Calculated properties

When Bi2S3 (space group Pnma, No. 62) is calculated with PBEsol, the mean atomic volume is 23 Å³ per atom. Experiment gives it a volume of 25.36 Å³/atom (diffraction).
We ran r2SCAN+rVV10 on Hf2OsBr2 (space group I4/mmm, No. 139) and found that its net magnetic moment μ is 0.1 μB per atom.
We ran PBE on Cs4BaMnSe4 (space group I-4, No. 82) and found that its ΔHf is -1.1 eV atom⁻¹.
We ran PET-MAD, harmonic (on a structure that the potential relaxed and DFT didn't) on Zr2TiSe2S4 (space group P-3m1, No. 164) and found that its lowest zone-center optical phonon frequency (MLIP, imaginary shown as negative) is 16 cm^-1, its MLIP highest zone-center phonon frequency without the non-analytical correction is 352 cm^-1, its MLIP-predicted frequency of the softest cell-doubling mode (negative for an unstable mode) is -41 cm^-1, its most negative phonon frequency (MLIP, 0 if no imaginary modes) is -41 cm^-1 and its highest phonon frequency from a machine-learned interatomic potential is 352 cm^-1.
We ran r2SCAN on Y12Pd2Tl3 (space group I4/mmm, No. 139) and found that its mean atomic volume is 29 Å³ per atom.
We ran PBE on La2Th3O9 (space group P-3m1, No. 164) and found that its net magnetic moment μ is 0.0 μB per atom.
When RaTi2As2O (space group P4/mmm) is calculated with PBEsol+DMFT at 600 K with a fixed double counting, paramagnetic, the computed paramagnetic-phase band gap from dynamical mean-field theory is 0.0 eV, the DMFT mass enhancement is 1.4, the γ per formula unit (DMFT) is 10.4 mJ/(mol K²), the largest instantaneous local magnetic moment along one axis from DMFT is 1.51 Bohr magnetons and the largest long-time local moment (z component, paramagnetic DMFT) is 0.3 Bohr magnetons.
We ran r2SCAN on LiUOsO6 (space group P-31c, No. 163) and found that its largest local moment is 1.21 Bohr magnetons, its magnetic polarization J is 0.00 T and its E(lowest non-FM order) − E(FM) is -26 meV per magnetic atom.
We ran PBE on CeRu3Al2 (space group P6/mmm, No. 191) and found that its density is 7.95 g/cm^3, its signed distance to the hull of all other phases (positive above) is 179 meV per atom, its cohesion energy is 5.61 eV atom⁻¹ and its total density of states (TDOS) at EF is 1.47 per eV per atom.
We ran HSE06 on Li4V5O8(AsO4)3 (space group Pm, No. 6) and found that its net magnetic moment μ is 0.1 μB per atom.
When bridgmanite (MgSiO3) (space group Pnma, No. 62) is calculated with DD-r2SCANH, the computed energy gap is 10.0 eV. Experiment gives MgSiO3 (enstatite, Pbca) a band gap of 8.8 eV (300 K, normal-incidence specular reflectance).
We ran r2SCAN on ScTi2CuB4 (space group Pmm2, No. 25) and found that its net magnetic moment μ is 0.0 μB per atom.
When rhombohedral Sb2Te3 (space group R-3m, No. 166) is calculated with PBE, the net magnetic moment μ is 0.0 μB per atom.
We ran r2SCAN on K3Cr2VO6 (space group C2/m) (remark: the magnetic order is undecided) and found that its net magnetic moment μ is 0.3 μB per atom.
When FePd6Al (space group Fm-3m, No. 225) is calculated with r2SCAN, the net magnetic moment μ is 0.0 μB per atom.
We ran r2SCANh on BeScGaS4 (space group Pnma, No. 62) and found that its computed energy gap is 2.4 eV.
We ran PBE on perovskite BaSnO3 and found that its net magnetic moment μ is 0.0 μB per atom.
We ran r2SCAN+U on Rb3MnF6 (space group I4_1/a, No. 88) (remark: the magnetic order is undecided) and found that its largest local moment is 3.30 Bohr magnetons and its magnetic polarization J is 0.26 T.
We ran a Pourbaix diagram (r2SCAN, with tabulated energies of ions and oxides) on U2AsP (space group R-3m, No. 166) (pH: 7) and found that its energy above the Pourbaix hull at pH = 7 and E = 0 V is 2.32 eV atom⁻¹, its fraction of atoms, not counting oxygen and hydrogen, that pass into solution or the gas phase at pH 7 and a potential of 0 V is 25 % and its volume of oxygen-bearing solid decomposition products relative to the original volume at 0 V and pH 7 is 0.8.
When SbI3Cl8 (space group P-1, No. 2) is calculated with HSE06, the computed energy gap is 2.2 eV.
When Rb2CoS2 (space group Ibam, No. 72) is calculated with PBE, the largest local moment is 1.94 Bohr magnetons, the magnetic polarization J is 0.00 T and the E(lowest non-FM order) − E(FM) is -93 meV per magnetic atom.
When Cs2AgFe2O3 (space group P63/m) is calculated with r2SCAN, the mean atomic volume is 22 Å³ per atom.
We ran PBE on VCoP (space group Pnma, No. 62) (spin-paired calculation) and found that its mean atomic volume is 11 Å³ per atom.
When Lu2HfH2O4 (space group Imm2, No. 44) is calculated with r2SCAN, the ΔHf is -2.9 eV atom⁻¹.
When LaCu3Al4O12 (space group Im-3, No. 204) is calculated with r2SCAN, the ΔHf is -2.4 eV atom⁻¹.
When YIr3B (space group Pm-3m, No. 221) is calculated with r2SCAN, the mean atomic volume is 15 Å³ per atom.
When PdHf2Te2 (space group I4/mmm, No. 139) is calculated with r2SCAN+rVV10, the ΔHf is -0.7 eV atom⁻¹.
When chalcopyrite CuAlS2 is calculated with the RPA on formation and cohesion (on PBEsol's orbitals), the RPA-calculated E_form is -1.00 eV atom⁻¹ and the E_coh (RPA) is 3.95 eV atom⁻¹.
We ran r2SCAN+U on Y2FeSnO7 (space group Imma) and found that its mean atomic volume is 12 Å³ per atom.
When CaCd2As2 (space group P-3m1) is calculated with HSEsol, the computed energy gap is 1.0 eV.
When YCu2Ge2 (space group I4/mmm, No. 139) is calculated with r2SCAN, the net magnetic moment μ is 0.0 μB per atom.
We ran r2SCAN on PbW3O9 (space group P6/mmm, No. 191) and found that its net magnetic moment μ is 0.0 μB per atom.